Computed values

Calculations on bixbyite lanthanum sesquioxide with first-order quasi-harmonic phonons in HSE06 (with r2SCAN's k-mesh correction) yield a mean atomic volume at room temperature from the HSE06 hybrid functional with lattice vibrations included of 18.43 Å3/atom and a HSE06 share of the thermal expansion from γ > 0 modes offset by γ < 0 modes at room temperature of 2 %. In the lab, La2O3 (Ia-3) shows a volume of 18.62 Å³/atom (diffraction).